Simulation summary

With HSE06 hybrid DFT, we obtain for Ge3STe5 in P3m1 a theoretical band gap of 0.0 eV.
With HSE06 hybrid DFT, we obtain for BeZnSeTe in P3m1 (at 1.5 GPa) a theoretical band gap of 2.4 eV.
Calculations on Sc2N in P63mc (+2.4% biaxial strain in the (11-20) plane) with r2SCAN meta-GGA yield a theoretical band gap of 0.0 eV.
Calculations on titanium(IV) selenide in Pbcn with vdW-DF-C09 (remark: doubtful: the gap is so narrow that the bands may be crossed or inverted) yield a theoretical band gap of 0.0 eV. When TiSe2 (1T, normal state (1x1x1), P-3m1) is measured, the band gap is 0.07 eV (300 K, earlier equilibrium experiments).